## Cu₂MnSiSe₄ [I4̄2m, No. 121], under biaxial strain of +0.8% in the (001) plane
M06-SX results
highest spin moment of any atom: 4.556 μB

## Mg₂HgZnTeSe₃ [Pmm2, No. 25]
r2SCAN meta-GGA results
ε(0): 10.8

## TaNbW₆ [P4/mmm, No. 123]
HSE06 hybrid DFT results
calculated bandgap energy: 0.00 eV

## τ-MnAl [P4/mmm], -2.4% biaxial strain in the (110) plane
SevenNet-l3i5 (machine-learned potential) results
softest optical mode frequency at q = 0 (negative if unstable): 264.0 1/cm

## BaCaLaNbO₆ [I4̄, No. 82]
BEEF-vdW results
remark: doubtful: the cell and its end members may not have kept one structure
alloy formation enthalpy from the I4/m parent compounds Ba₂LaNbO₆ and Ca₂LaNbO₆: -5.376 meV/atom

## calcite LuBO₃
DFT (PBEsol) results
average volume per atom: 11.2 Å³ per atom
experiment: volume 11.31 Å³/atom (diffraction)

## FeMn₄Ni₄ [I4/mmm, No. 139]
MACE-MPA-0 (machine-learned potential) results
remark: not the ground state
enthalpy of formation: -0.02 eV atom⁻¹

## Y2ZrO3 [I4/mmm]
TPSS results
remark: doubtful: it includes the strain energy of another functional's geometry
enthalpy of formation: -2.75 eV atom⁻¹

## Sr₂PdO₄ [Cmmm, No. 65]
r²SCAN+D3(BJ) results
remark: doubtful
average high-frequency dielectric constant: 4.559
static refractive index n(0) averaged over directions: 2.135

## tetragonal PbTiO3 [P4mm], -0.75% uniaxial strain along [110]
WC results
remark: doubtful: it relaxed to a cell whose proportions differ from the given one's by over 8%
average volume per atom: 12.3 Å³ per atom
experiment: unstrained PbTiO3 (P4mm): volume 12.66 Å³/atom (90 K, diffraction)

## Sc₂GaAl₂N₅ [R3m, No. 160]
HSE06 hybrid DFT results
softest optical mode frequency at q = 0 (negative if unstable): 116.5 1/cm

## Mg₆TlGaN [F4̄3m, No. 216]
r²SCAN+D3(BJ) results
average volume per atom: 17.9 Å³ per atom

## SnGe₄O₉ [C2, No. 5]
AM05 results
effective mass of electrons: 1.16 m_0

## Sr₃Zn₃Bi₂AsH₃ [R3, No. 146]
DFT-LDA results
effective mass of electrons: 0.08 m_0

## Nb2VMn3 [P4/mmm]
MACE-MPA-0 (machine-learned potential) results
Hill shear modulus: 71.23 GPa
E_Hill: 193.9 GPa
elastic tensor component C11: 374.0 GPa
elastic tensor component C12: 149.5 GPa
elastic tensor component C13: 168.8 GPa
elastic tensor component C33: 376.2 GPa

## W₂SnS₃Se₃ [Cm, No. 8], under biaxial strain of -1.6% in the (001) plane
rVV10 results
remark: without LO-TO splitting
top zone-centre optical mode: 352 1/cm